Computed values

HSE03 predicts that In4PAs2Sb (Cm) (-0.75% biaxial strain in the (001) plane) (remark: doubtful: the step to a band edge, which was taken from another method's bands, may not hold here) has a calculated band gap of 0.0 eV.

DFT-PBEsol predicts that MgAg₅Cd₄ (P4/mmm) has a calculated band gap of 0.0 eV.

GFN1-xTB (tight binding) predicts that GeSi₂ (Cm) (under uniaxial strain of +0.75% in the [001] direction) has a calculated band gap of 0.3 eV.

HSE06@PBE predicts that Cs3TaO8 (I-42m) (+1.5% biaxial strain in the (110) plane) has a calculated band gap of 5.3 eV.

PBE0@PBE gives Ge₄SSe₂Te (Pm) (under uniaxial strain of +1.5% in the [100] direction) a calculated band gap of 1.8 eV.

DFT-PBE gives Na₂La₂Sb₂O (Imm2) a calculated band gap of 0.0 eV.

DFT-PBEsol predicts that a two-dimensional structure of Bi₂Te₂Se (-0.75% in-plane biaxial strain) has a calculated band gap of 0.9 eV.

vdW-DF-C09 gives AuAg₂I₃ (Cmcm) (remark: doubtful: it relaxed to a cell whose proportions differ from the given one's by over 8%) a calculated band gap of 0.1 eV.

optB88-vdW predicts that lanthanum monosilicide (LaSi) (Cmcm) (at the lattice parameters of YbSi) has a calculated band gap of 0.0 eV. Experiment gives unstrained LaSi (Pnma) a band gap of 0 eV (metallic, no gap).

DFT-r2SCAN gives chalcopyrite cadmium germanium arsenide (I-42d) (biaxially strained by +0.75% in the (001) plane) a calculated band gap of 0.0 eV. Experimentally, unstrained CdGeAs2 (I-42d) has a band gap of 0.57 eV.

DFT-PBEsol gives a two-dimensional structure of PtSTe a calculated band gap of 0.0 eV.

optB88-vdW predicts that ReIrCu2N6 (R-3) (at 12 GPa) has a calculated band gap of 0.0 eV.

DFT-PBEsol gives titanium dioxide (TiO₂) (P4₂/mnm) (at the lattice parameters of GeO₂) a calculated band gap of 1.8 eV. Experimentally, unstrained TiO2 (rutile, P42/mnm) has a band gap of 3.0 eV (direct).

GFN1-xTB (tight binding) gives W3MoSe7Te (P3m1) (+3% uniaxial strain along [1-100], other dimensions held) a calculated band gap of 0.7 eV.

DFT-PBE gives a two-dimensional structure of diphosphorus triselenide (P₂Se₃) (uniaxial ΔL/L0 = +1% along the in-plane direction orthogonal to a shortest lattice vector) (remark: doubtful: the k-points may have missed a band edge, or a crossing of bands) a calculated band gap of 1.7 eV.

DFT-r2SCAN gives RbAu5 (P6/mmm) (+3.6% shear strain between [1-100] and [11-20]) a calculated band gap of 0.0 eV.

HSE06@PBE gives indium(III) sulfide (In₂S₃) (R-3m) (+1.5% biaxial strain in (0001), no Poisson relaxation) a calculated band gap of 1.2 eV. Experiment gives unstrained In2S3 (I41/amd) a band gap of 2.12 eV (powder, optical characterisation).

DFT-HSE06 predicts that GeC5 (P3m1) (-1.2% biaxial strain in the (0001) plane) has a calculated band gap of 1.4 eV.

SCAN predicts that HfMoS₂Te₂ (P3m1) (biaxially strained by +1.6% in the (0001) plane) has a calculated band gap of 0.0 eV.

GW (G0W0 from PBE) predicts that SnSi₂ (I-4m2) (biaxially strained by +1.6% in the (110) plane) has a calculated band gap of 0.6 eV.

HSE06@PBE gives LuGa₂AlO₆ (Cm) (at a pressure of 3 GPa) a calculated band gap of 4.9 eV.

DFT-r2SCAN predicts that cubic perovskite rubidium tin iodide has a calculated band gap of 0.5 eV.

DFT-PBE predicts that corundum-type indium(III) oxide (R-3c) has a calculated band gap of 0.8 eV. Experimentally, it has a band gap of 3.0 eV (corundum type, approximate).

HSEsol predicts that Al₄TeSe₂S (P3m1) has a calculated band gap of 1.3 eV.

PW91 predicts that Sn₂STe (P4/mmm) has a calculated band gap of 0.0 eV.

B3LYP gives WTeMo2O12 (P4) a calculated band gap of 2.2 eV.

DFT (LDA) predicts that AlNO₄ (I-4) has a calculated band gap of 6.0 eV.

r2SCAN+D3(BJ) gives wurtzite indium arsenide (P6₃mc) a calculated band gap of 0.2 eV. In experiments on InAs (wurtzite, P63mc), the band gap is 0.44 eV (nanostructure, 300 K, polarized photocurrent spectroscopy).

PBE+D3(BJ) gives In₂Ga₂SSe₃ (P3m1) a calculated band gap of 0.6 eV.

r2SCAN+D3(BJ) predicts that GaAl6N7 (R3m) has a calculated band gap of 3.4 eV.

AM05 predicts that HfZr₃O₈ (P-4m2) (biaxially strained by -3% in the (001) plane) has a calculated band gap of 4.2 eV.

PBE+D3(BJ) predicts that Ga₄SeS₃ (P3m1) (at a pressure of 2 GPa) has a calculated band gap of 1.2 eV.